PBE gives orthorhombic ordered SrHf0.5Zr0.5O3 (space group Pmna, orthorhombic) an effective mass of electrons of 0.64 m_0. PBEsol gives monoclinic SnSi2O6 (space group C2, monoclinic) ((001) in-plane biaxial strain of +0.75%) a strain energy of 0.134 meV/atom and a mean in-plane stress σ∥ (positive = tensile) of 0.423 GPa. r2SCAN predicts that rhombohedral Bi2TiAlO6 (space group R3, rhombohedral) has a density ρ of 8.265 g/cc, a mean nearest-neighbor separation of 1.993 angstrom, a lattice parameter a of 5.547 angstrom, a length of lattice vector c of 13.32 angstrom and an average Ti-site bond length (6 nearest neighbors) of 2.045 angstrom. rev-vdW-DF2 gives monoclinic PdSe2O5 (space group C2/c, monoclinic) (under +2.25% shear between [001] and [010]) a strain energy of 0.564 meV/atom and a shearing stress of 0.553 GPa. HSE06 gives zinc blende AlP ((001) in-plane biaxial strain of +1.6%) a calculated Eg (direct) of 3.746 eV. When unstrained AlP (F-43m) is measured, the smallest direct gap is 3.62 eV (experimental value from Madelung's handbook). GW (G0W0@PBEsol) predicts that wurtzite AlSb has a calculated band gap Eg of 1.51 eV. Experimentally, AlSb (F-43m) has a band gap of 1.6 eV. PBE predicts that ZrSi2C3 (space group P3m1) (remark: doubtful) has an effective mass of electrons of 0.64 m_0. PBEsol predicts that wurtzite BeO (-1.6% [0001] uniaxial strain) (remark: without LO-TO splitting) has a highest optical phonon frequency at Γ of 877 1/cm. In experiments on unstrained BeO (bromellite, P63mc), the highest zone-centre phonon is 1097 cm⁻¹ (Raman). PET-OMat-S (machine-learned potential) gives TaN (space group Fm-3m) (on the lattice of ZrN) a bulk elastic modulus of 214 GPa. As measured, unstrained TaN (phase not stated) has a bulk modulus of 288 GPa. r2SCAN predicts that monoclinic GeSi11 (space group Cm, monoclinic) ((001) in-plane biaxial strain of -0.8%) has a strain energy of 1.626 meV/atom and a mean in-plane stress σ∥ (positive = tensile) of -1.621 GPa. PBE gives orthorhombic MnFePtCo (space group Pmmm, orthorhombic) a volume of 12.6 Å³/atom. revPBE gives orthorhombic HfWTi2O8 (space group C222, orthorhombic) ((001) in-plane biaxial strain of +3%) a magnetic moment per atom of 0.15 μB per atom. LDA gives hexagonal HfZrTiN3 (space group P-6m2, hexagonal) a N(E) within ~0.4 eV of EF of 0.301 states/eV per atom. HSE06@PBE gives hexagonal ZnTe (space group P63mc, hexagonal) a calculated band gap Eg of 2.10 eV. Measurements on ZnTe (zincblende, F-43m) find a band gap of 2.28 eV (300 K). r2SCAN gives hexagonal MnCoGe (space group P63/mmc, hexagonal) a N(E) within ~0.2 eV of EF of 0.391 states/eV per atom, an electron spin polarization in an energy window around EF of -2.83 % and a largest on-site spin moment of 3.607 Bohr magnetons. Measurements on MnCoGe (P63/mmc) find an ordered moment of 2.4 μB (hexagonal Ni2In-type, for Mn, NMR). SevenNet-l3i5 (machine-learned potential) predicts that trigonal Ge5Si7 (space group P3m1, trigonal) has a polycrystalline shear modulus in the Voigt-Reuss-Hill approximation of 41.02 GPa, a Young's modulus E in the Hill approximation of 105.5 GPa, a single-crystal elastic constant C11 of 140.6 GPa, a single-crystal elastic constant C12 of 55.45 GPa, a single-crystal elastic constant C13 of 50.69 GPa and a single-crystal elastic constant C33 of 143.3 GPa. revPBE predicts that trigonal NiCuIn (space group P3m1, trigonal) has a formation energy per atom of 0.03 eV per atom. PBE0@PBE gives KCaF3 (space group Pm-3m) a calculated band gap Eg of 9.21 eV. Experimentally, KCaF3 (Pnma) has a band gap of 10.86 eV. r2SCAN gives TiPtSiGe (space group Pmn21) (+1% uniaxial strain along [100]) a lattice parameter a of 3.634 angstrom, a lattice parameter b of 5.551 angstrom, a length of lattice vector c of 6.337 angstrom, a density ρ of 8.927 g/cc, a mean nearest-neighbor separation of 2.555 angstrom and a shortest bond length from Ge to its first coordination sphere of 2.559 angstrom. PBE predicts that hexagonal PdCu3InBi (space group P-6m2, hexagonal) (pressurized to 8 GPa) has a volume of 16.3 Å³/atom. r2SCAN+D3(BJ) predicts that tetragonal SrCa2F6 (space group I4/mmm, tetragonal) ((001) in-plane biaxial strain of -1%) has a reciprocal of the direction-averaged inverse hole effective mass of 2.083 m_0, a strain energy of 1.544 meV/atom and a mean in-plane stress σ∥ (positive = tensile) of -1.773 GPa. r2SCAN gives monoclinic ReMoO6 (space group P21/m, monoclinic) (remark: doubtful: it includes the strain energy of another functional's geometry) a formation energy per atom of -1.87 eV per atom. HSE06@PBE predicts that an atomically thin sheet of LiBiCl4 has an ionization potential of 8.21 eV. r2SCAN+D3(BJ) predicts that 2H-NbSe2 (space group P63/mmc, hexagonal) has a calculated band gap Eg of 0.00 eV. When it is measured, the band gap is 0 eV (2H, a metal, no gap). r2SCAN gives hexagonal WN (space group P63mc, hexagonal) a N(E) within ~0.2 eV of EF of 0.657 states/eV per atom. PBEsol gives cubic YFeO3 (space group Pm-3m, cubic) a magnetic moment per atom of 0.50 μB per atom. PET-OMAD-S (machine-learned potential) predicts that TlI-type TlCl has a θD from the mean sound velocity of 97.85 K. As measured, TlCl (Pm-3m) has a Debye temperature of 125 K. LDA predicts that NbC (space group Fm-3m) (on the lattice of HfC) has a mean nearest-neighbor separation of 2.289 angstrom and an average Nb-site bond length (6 nearest neighbors) of 2.289 angstrom. PBE gives orthorhombic ordered Mg0.25Zn0.75S (space group Amm2, orthorhombic) a formation energy per atom of -0.96 eV per atom. PBEsol predicts that rhombohedral CuSbSe2 (space group R3m, rhombohedral) (remark: doubtful: it includes the strain energy of another functional's geometry) has a formation energy per atom of 0.02 eV per atom. When CuSbSe2 (Pnma) is measured, the formation enthalpy is -98.4 kJ/mol (at 298 K, by electromotive force measurements). PBE predicts that cubic TaPtSi (space group F-43m, cubic) (pressurized to 16 GPa) has a N(E) within ~0.2 eV of EF of 1.110 states/eV per atom and a mean Fermi velocity ⟨vF⟩ of 2.797 10⁵ m/s. PBEsol gives monoclinic CoNi3Ge2Si2 (space group Pm, monoclinic) a volume of 12.3 Å³/atom.